crystal  space group  case  method  remark  result  lab value
NaYbS2  R-3m  (11-20) surface, 7.7 Å film  DFT-HSE06  4f levels left out  computed VBM–CBM gap 3.59 eV  bulk NaYbS2 (R-3m): band gap = 2.7 eV (optical absorption)
L12 TiZn3  Pm-3m  (111) surface, 17.8 Å film  RPBE  -  work function 3.01 eV  -
rh-In2O3  -  -  DFT-PBE  -  mean atomic volume 13.3 A^3/atom  volume = 12.61 Å³/atom (diffraction)
Ge3Si6C  #8  H(i)^0 defect, 30-atom host supercell, chemical potentials taken from the elemental phases  PET-OMat-S (machine-learned potential)  -  E_f -0.25 eV  -
(001)-oriented AlN surface  #225  10.1 Å slab  DFT-PBEsol  -  mean NN distance 2.012 Å; distance between the top and bottom atomic planes of the slab 8.174 Å; shortest interatomic distance 1.996 Å  -
CrGaS2Br2  #25  isolated sheet, 2L  DFT-r2SCAN  doubtful  conduction band minimum below the vacuum level 5.44 eV  -
NaPtInPb  #216  -  DFT (LDA)  -  average DOS within approximately ±0.2 eV of the Fermi level 0.346 states/eV per atom; Fermi-surface average of v_F 8.651 10⁵ m/s  -
CdCl2-type CoCl2  R-3m  sheet, 1 layer  PBE+U  -  computed VBM–CBM gap 0.00 eV  CoCl2 (R-3m): band gap = 3.9 eV (film, 1 layer, scanning tunnelling spectroscopy at low temperature)
In2TeS  -  sheet  DFT-PBEsol  doubtful  conduction band minimum below the vacuum level 4.14 eV  -
Co6Pd  #12  -  MEAM (force field)  -  bulk modulus B_0 235 GPa  -
ScInAlN3  P3m1  (11-20) surface, 6.2 Å film  DFT-PBEsol  -  conduction band minimum below the vacuum level 4.17 eV  -
(110)-oriented LiPd2Sn surface  #225  8.9 Å slab  DFT (LDA)  doubtful: it includes the strain energy of another functional's geometry  E_surf 1.14 J m-2  -